First-principles data

According to DFT-r2SCAN, Al5Ni2Ru3 (P2/m) has a lattice parameter a of 6.474 Å, a unit-cell parameter b of 3.023 Å, a c of 6.494 Å, a mass density of 7.259 g/cm3, a mean nearest-neighbor separation of 2.508 Å and a conventional unit-cell parameter β of 90.45 degrees.

At the DFT-r2SCAN level, In substituting for Al in CoPt2Al (I4/mmm) (1 in 8) shows a density of states within about 0.4 eV of the Fermi energy of 0.313 states/eV per atom, an electron spin polarization in an energy window around EF of -24.87 %, a total spin moment per cell of 17.37 Bohr magnetons and a maximum local spin moment of 2.038 Bohr magnetons.

At the PET-MAD-S 1.6 (machine-learned potential) level, a neutral Sb interstitial in LaPt3Sb (I4mm) (25-atom cell, from the pure elements) (remark: doubtful: the cell, or its vacuum, may be too small for this result) shows an energy of formation of 0.99 eV.

According to DFT-r2SCAN, BCCuY (P4/nmm) has a lattice parameter a of 3.574 Å, a c of 7.891 Å, a mass density of 5.776 g/cm3, a mean nearest-neighbor separation of 1.890 Å and a minimum interatomic distance of 1.451 Å.

At the DFT-PBEsol level, Br5Cs2ITh (I4mm) shows a hole effective mass (harmonic mean over directions) of 1.036 m_0 and a mixing energy relative to Cs2ThI6 and Cs2ThBr6 in the Fm-3m structure of 2.954 meV per atom.

At the GAM level, Ag2Cu7 (Immm) shows a density of states within about 0.2 eV of the Fermi energy of 0.263 states/eV per atom.

According to r2SCAN+rVV10, Cr3HfN7Ti3 (I4mm) (remark: not the ground state) has an enthalpy of formation of -1.50 eV atom⁻¹.

According to DFT-r2SCAN, aluminum-site tin (SnAl) in AlRh4 (I4/m) (16.7% Sn) has a lattice parameter a of 6.005 Å, a c of 3.849 Å, an average nearest-neighbor distance at the 12-coordinate dopant site of 2.750 Å and a relative change in volume per atom of 1.417 %.

At the WC level, the (100) surface of InBiO4 (Cmmm) (10.2 Å film) shows a work function φ of 7.17 eV.

At the optB88-vdW level, a (001) film of MgTaGe (about 14 Å thick (on the ordered crystal's own axes), with Al for the outermost Mg) shows a density of states within about 0.2 eV of the Fermi energy of 0.487 states/eV per atom.

At the DFT-HSE06 level, iridium-site platinum (PtIr) in InIr4Se8 (I-4m2) (1 in 8) shows a density of states within about 0.4 eV of the Fermi energy of 0.392 states/eV per atom.

According to DFT-r2SCAN, palladium-site copper (CuPd) in ClF3K2Pd (Amm2) (1 in 4) has a total spin moment per cell of 1 Bohr magnetons and a maximum local spin moment of 0.698 Bohr magnetons.

At the DFT-r2SCAN level, the (10-10) facet of HfN (hafnium(III) nitride) (P6_3/mmc) (5.4 Å film) shows a mean nearest-neighbor separation of 2.174 Å, a film thickness t from the outermost nuclear positions of 3.997 Å and a minimum interatomic distance of 2.153 Å.

According to DFT-r2SCAN, Ga2H2KRb (Cm) has a mixing energy relative to KGaH and RbGaH in the R-3m structure of 2.983 meV per atom.

According to rVV10, AtBr2Cl (Cmc21) has a hole effective mass (harmonic mean over directions) of 1.299 m_0, a Hill shear modulus of 6.97 GPa, a Young's modulus (Voigt–Reuss–Hill average) of 18.51 GPa, a maximum phonon frequency at Γ (simulation cell) of 242.7 1/cm, a mixing energy relative to AtCl3 and AtBr3 in the Cmc21 structure of -5.046 meV per atom and an isotropic Poisson ratio (VRH) of 0.328.

According to sX-LDA, the (010) facet of Pb3S2Se (C2/c) (19.0 Å film) has a calculated lowest direct bandgap of 0.344 eV.

According to vdW-DF2, Cr7V (I4/mmm) (remark: doubtful: it includes the strain energy of another functional's geometry) has an enthalpy of formation of 0.01 eV atom⁻¹.

At the DFT-PBEsol level, the (11-20) surface of Mg2Cd2Se3Te (R3m) (6.5 Å film) shows an IP of 5.61 eV.

According to revPBE0, AlNO8SiY4 (P2_1/c) has a calculated width of the largest electronic gap close to EF of 6.124 eV and a calculated ε(lowest unoccupied) − ε(highest occupied) of 6.124 eV. Measurements on it find a band gap of 4.56 eV (powder, 295 K, diffuse reflectance).

According to DFT-HSE06, the (101) facet of Mo3Ta2 (P4/mmm) (12.5 Å film) has a work function φ of 3.60 eV.

At the DFT-HSE06 level, the (101) facet of Al4Ge2RhY2 (I4/mmm) (8.1 Å film) shows a work function φ of 3.98 eV.

At the DFT-HSE06 level, alpha-strontium metatantalate shows a lattice parameter a of 11.05 Å, a unit-cell parameter b of 7.634 Å and a c of 5.627 Å. Experimentally, it has a = 11.013, b = 7.632, c = 5.621 Å (diffraction, on the paper's own axes).

At the DFT-PBEsol level, Hf4Rh3Ru (I4/mmm) shows a density of states within about 0.2 eV of the Fermi energy of 0.819 states/eV per atom, a Hill shear modulus of 47.49 GPa, a Young's modulus (Voigt–Reuss–Hill average) of 131.8 GPa, an elastic stiffness coefficient c11 of 266.1 GPa, an elastic stiffness coefficient c12 of 140.8 GPa and an elastic stiffness coefficient c13 of 180.0 GPa.

According to r2SCAN+D3(BJ), a neutral vacancy on the selenium sublattice (VSe) (site 2 of 2) in SSeZr (Pmn2_1) (24-atom cell, from the pure elements) has an energy of formation of 3.78 eV.